Computed values

| formula | space group | case | functional | result | expt. |
|---|---|---|---|---|---|
| iron thioindate | I4̄2m, no. 121 | for T = 300 K | r2SCAN+rVV10 | lattice thermal conductivity 7.9 W/(m K); isotopically pure lattice thermal conductivity 7.9 W/(m K); lattice thermal conductivity in 100 nm grains 4.0 W/(m K); lattice thermal diffusivity 5.1 mm²/s; isochoric heat capacity 1.56 MJ/(m³ K); heat capacity weighted anharmonic linewidth percent of frequency 1.2 | FeIn2S4 (Fd-3m): thermal conductivity = 3.6 W/(m K) (polycrystal, 98% dense, 300 K, PPMS thermal transport option and laser flash) |
| Ca₂AgCuF₈ | P1̄, no. 2 | for T = 300 K | r²SCAN | lattice thermal conductivity (a) 2.7 W/(m K); lattice thermal conductivity (b) 2.9 W/(m K); lattice thermal conductivity (c) 2.7 W/(m K) | - |
| Mg2ZnF6 | Pnnm | at 300 K | r²SCAN | lattice thermal conductivity 6.8 W/(m K); isotopically pure lattice thermal conductivity 6.9 W/(m K); lattice thermal conductivity in 100 nm grains 5.0 W/(m K); lattice thermal diffusivity 2.3 mm²/s; isochoric heat capacity 2.98 MJ/(m³ K); heat capacity weighted anharmonic linewidth percent of frequency 2.0 | - |
| 2H-molybdenum(IV) sulfide | - | for T = 600 K | r2SCAN+rVV10 | lattice thermal conductivity (a) 48 W/(m K); lattice thermal conductivity (b) 48 W/(m K); lattice thermal conductivity (c) 1.1 W/(m K) | - |
| ordered Cd₀.₇₅Zn₀.₂₅Te | I4̄2m, no. 121 | for T = 300 K | r2SCAN+rVV10 | lattice thermal conductivity 4.2 W/(m K); isotopically pure lattice thermal conductivity 4.3 W/(m K); lattice thermal conductivity in 100 nm grains 2.0 W/(m K); lattice thermal diffusivity 3.4 mm²/s; isochoric heat capacity 1.23 MJ/(m³ K); heat capacity weighted anharmonic linewidth percent of frequency 2.0 | - |
| Ba2Sr2P2O | I4/mmm | at 300 K | r2SCAN+rVV10 | lattice thermal conductivity (a) 2.0 W/(m K); lattice thermal conductivity (b) 2.0 W/(m K); lattice thermal conductivity (c) 1.8 W/(m K) | - |
| CuPtF₆ | P1̄, no. 2 | for T = 600 K | r²SCAN | lattice thermal conductivity 1.8 W/(m K); isotopically pure lattice thermal conductivity 1.8 W/(m K); lattice thermal conductivity in 100 nm grains 1.6 W/(m K); lattice thermal diffusivity 0.54 mm²/s; isochoric heat capacity 3.24 MJ/(m³ K); heat capacity weighted anharmonic linewidth percent of frequency 7.7 | - |
| CaMgGe | Pnma | at 600 K | r²SCAN | lattice thermal conductivity 2.3 W/(m K); isotopically pure lattice thermal conductivity 2.3 W/(m K); lattice thermal conductivity in 100 nm grains 1.9 W/(m K); lattice thermal diffusivity 1.3 mm²/s; isochoric heat capacity 1.76 MJ/(m³ K); heat capacity weighted anharmonic linewidth percent of frequency 2.6 | - |
| wurtzite-stannite Ag₂ZnGeS₄ | - | for T = 300 K | r²SCAN | lattice thermal conductivity 1.2 W/(m K); isotopically pure lattice thermal conductivity 1.2 W/(m K); lattice thermal conductivity in 100 nm grains 0.86 W/(m K); lattice thermal diffusivity 0.70 mm²/s; isochoric heat capacity 1.76 MJ/(m³ K); heat capacity weighted anharmonic linewidth percent of frequency 3.8 | - |
| Ba6Te3SeS2 | C2/m | at 600 K | r2SCAN+rVV10 | lattice thermal conductivity (a) 1.7 W/(m K); lattice thermal conductivity (b) 1.6 W/(m K); lattice thermal conductivity (c) 1.8 W/(m K) | - |
| BaAu₂SnS₄ | C222₁, no. 20 | for T = 300 K | r2SCAN+rVV10 | lattice thermal conductivity (a) 1.9 W/(m K); lattice thermal conductivity (b) 0.83 W/(m K); lattice thermal conductivity (c) 0.91 W/(m K) | - |
| Pr₃UO₆Cl₃ | P6₃/m, no. 176 | for T = 300 K | r²SCAN | lattice thermal conductivity 1.7 W/(m K); isotopically pure lattice thermal conductivity 1.7 W/(m K); lattice thermal conductivity in 100 nm grains 1.4 W/(m K); lattice thermal diffusivity 0.80 mm²/s; isochoric heat capacity 2.12 MJ/(m³ K); heat capacity weighted anharmonic linewidth percent of frequency 3.1 | - |
| GaTiSbO₆ | P4₂nm, no. 102 | for T = 300 K | r²SCAN | lattice thermal conductivity (a) 13 W/(m K); lattice thermal conductivity (b) 13 W/(m K); lattice thermal conductivity (c) 14 W/(m K) | - |
| MgMnV(PO₄)₂F₂ | P1̄, no. 2 | for T = 600 K | r2SCAN+U | lattice thermal conductivity 3.1 W/(m K); isotopically pure lattice thermal conductivity 3.1 W/(m K); lattice thermal conductivity in 100 nm grains 2.8 W/(m K); lattice thermal diffusivity 1.0 mm²/s; isochoric heat capacity 3.09 MJ/(m³ K); heat capacity weighted anharmonic linewidth percent of frequency 4.9 | - |
| Ba₆Mg₁₁F₃₄ | P1̄, no. 2 | for T = 300 K | r²SCAN | lattice thermal conductivity (a) 1.8 W/(m K); lattice thermal conductivity (b) 1.8 W/(m K); lattice thermal conductivity (c) 1.8 W/(m K) | - |
| CoAl2Cr3S8 | R3m | at 600 K | r²SCAN | lattice thermal conductivity (a) 6.3 W/(m K); lattice thermal conductivity (b) 6.3 W/(m K); lattice thermal conductivity (c) 5.2 W/(m K) | - |